First-principles data

L12 TiAl$_3$ by MACE-MPA-0 (machine-learned potential) → bulk modulus 115 GPa [observed: TiAl3 (tI8, I4/mmm): bulk modulus 105.6 GPa (polycrystal, average of single-crystal constants)]
InAlP$_2$ [P3m1, trigonal], cell parameters taken from InAlAs$_2$ by PET-MAD-S 1.6 (machine-learned potential) → bulk modulus 48 GPa
In$_2$SeS [P-6m2, hexagonal] by SevenNet-l3i5+D3(BJ) (machine-learned potential) → bulk modulus 34 GPa
MAX-phase Ti$_2$AlN by GGA-PBE → bulk modulus 156 GPa [observed: bulk modulus 169 GPa (powder, synchrotron X-ray diffraction in a diamond anvil cell to about 50 GPa)]
Na$_2$CdSe$_2$ [Ibam, orthorhombic] by PET-OMat-S+D3(BJ) (machine-learned potential) → bulk modulus 27 GPa
Ca$_3$BPO$_3$ [P6$_3$/mmc, hexagonal] by SevenNet-0 (machine-learned potential) → bulk modulus 58 GPa
YInN$_2$ [I4$_1$/amd, tetragonal] by GGA-PBE → bulk modulus 154 GPa
MnFePdNi$_9$ [Amm2, orthorhombic] by PET-OMat-S (machine-learned potential) → bulk modulus 182 GPa